First-principles data

[PBE] CeZrCSe (space group P63mc, #186): mean atomic volume = 18.8 Å³/atom
[r²SCAN+U] Li2Fe2(SO4)2F3 (space group P1, #1): mean atomic volume = 12.5 Å³/atom
[r²SCAN] Y3Mg2N4Cl (space group R-3m): mean atomic volume = 14.5 Å³/atom
[r²SCAN] LuMgCo4 (space group F-43m, #216): mean atomic volume = 14.0 Å³/atom
[PBE] AgCu2O4 (space group Pnnm): mean atomic volume = 12.9 Å³/atom
[PBE] Ti2Ni3Si (space group P63/mmc, #194): mean atomic volume = 12.7 Å³/atom
[r²SCAN] Ba2PbUO6 (space group Fm-3m, #225): mean atomic volume = 18.0 Å³/atom
[r²SCAN+D4] (PHF2)(PF3) (space group P1, #1): mean atomic volume = 15.3 Å³/atom
[r²SCAN] CaRu3Si2 (space group P6/mmm, #191): mean atomic volume = 16.2 Å³/atom
[PBEsol] AgIO3 (space group P212121): mean atomic volume = 15.1 Å³/atom [expt.: AgIO3 (Pca21): volume 15.94 Å³/atom (diffraction)]
[r²SCAN] hexagonal MnPtGa (space group P63/mmc, #194): mean atomic volume = 15.1 Å³/atom [expt.: volume 15.08 Å³/atom (diffraction)]
[r²SCAN] ThMnCoP2 (space group I4/mmm, #139): mean atomic volume = 16.0 Å³/atom
[r²SCAN+U] vanadium(III) bromide (space group P-1, #2): mean atomic volume = 29.4 Å³/atom
[r²SCAN+rVV10] Mn3TeO6 (space group R-3): mean atomic volume = 11.9 Å³/atom [expt.: volume 12.11 Å³/atom (293 K, diffraction)]
[r²SCAN+U] LiNi2MnO6 (space group C2, #5): mean atomic volume = 10.2 Å³/atom
[r²SCAN+rVV10] aluminum chloride (space group C2/m, #12): mean atomic volume = 22.1 Å³/atom [expt.: volume 22.09 Å³/atom (diffraction)]
[r²SCAN+rVV10] Ra2SeBr2 (space group P-3m1): mean atomic volume = 39.5 Å³/atom
[r²SCAN+U] cobalt(II) oxide (space group P-3m1, #164): mean atomic volume = 9.9 Å³/atom [expt.: CoO (Fm-3m): volume 9.65 Å³/atom (diffraction)]
[r²SCAN+U] CuMn(CO3)2 (space group P-1, #2): mean atomic volume = 9.8 Å³/atom
[r²SCAN+U+rVV10] AgFeCl6 (space group R3, #146): mean atomic volume = 23.8 Å³/atom
[r²SCAN] cubic perovskite barium germanate: mean atomic volume = 12.0 Å³/atom
[r²SCANh] beta-VTeO4 (space group P21/c, #14): mean atomic volume = 13.5 Å³/atom [expt.: volume 13.41 Å³/atom (diffraction)]
[r²SCAN] KNaCa3Sn2 (space group R3m): mean atomic volume = 33.1 Å³/atom
[HSE06] KSnBi (space group P63mc, #186): mean atomic volume = 39.0 Å³/atom